DFT results

[GGA-PBE] ScAlGa2N4 in R3m: computed min. direct gap = 1.976 eV
[AM05] PdTaNbS6, nanosheet, +3% equibiaxial in-plane strain: electron work function = 5.6 eV
[GGA-PBEsol] SnGeO4 in F-43m, cubic (remark: doubtful): hole effective mass mh* harmonically averaged over directions = 2.614 mₑ
[PBE+D3] defect chalcopyrite CdGa2Se4 in I-4, +1.5% biaxial strain in the (110) plane: conduction-band effective mass = 0.14 mₑ [experiment: unstrained CdGa2Se4 (I-4): electron mass 0.14 m_e (single crystal, 13 K, analysis of measured exciton spectra)]
[HSE06] HfC in P-6m2, hexagonal: computed band gap = 0.0 eV
[LDA] Al3PAs2 in C222_1, orthorhombic (remark: doubtful: it includes the strain energy of another functional's geometry): formation energy per atom = -0.5 eV per atom
[GGA-PBEsol] HfWNb2O8 in Pmmm, orthorhombic: formation energy per atom = -2.6 eV per atom
[optB86b-vdW] Sr2ScReO6 in Fm-3m, cubic, (001) plane strained biaxially by +2.25%, remaining dimensions unchanged (remark: doubtful): spin polarisation in the vicinity of the Fermi level = 30.32 %, largest on-site spin moment = 0.647 Bohr magnetons
[GGA-PBEsol] Fe3AlH in Pm-3m, cubic, ferromagnetic (111) planes stacked antiferromagnetically: near-Fermi-level density of states (DOS, window half-width ≈ 0.4 eV) = 1.015 states/eV per atom, largest on-site spin moment = 1.543 Bohr magnetons, total energy with respect to the ferromagnetically initialised solution = 103.9 meV per Fe atom
[GGA-PBE] WSiC2 in P3m1, P3m1 order with 25% unlike pairs (remark: doubtful: it includes the strain energy of another functional's geometry): total energy with respect to the P63mc-ordered phase = -91.26 meV atom⁻¹
[PET-OMAD-S (machine-learned potential)] NaCuCl2 in Amm2, orthorhombic: frequency of the lowest Γ-point optical mode (negative values denote imaginary frequencies) = -91.71 cm-1
[HSE06@PBE] HgZnPI in Pmm2, -2% biaxial strain in the (001) plane: computed min. direct gap = 2.043 eV
[PBE0] Hg3S2Se in P3m1, trigonal, external pressure of 4 GPa: computed min. direct gap = 0.551 eV
[LDA] Sr2AlNbO6 in P4/mmm, tetragonal: lattice parameter along the a axis = 3.891 Å, unit-cell parameter c = 7.702 Å, calculated density = 5.569 g/cc, mean distance to the closest neighbouring atom = 2.059 Å
[GGA-PBEsol] YSc2AlN4 in C2, monoclinic (remark: doubtful: the gap is so narrow that the bands may be inverted): conduction-band effective mass = 0.26 mₑ
[GGA-PBE] BiTiO3 in R3m, rhombohedral (remark: doubtful: it includes the strain energy of another functional's geometry): formation energy per atom = -2.0 eV per atom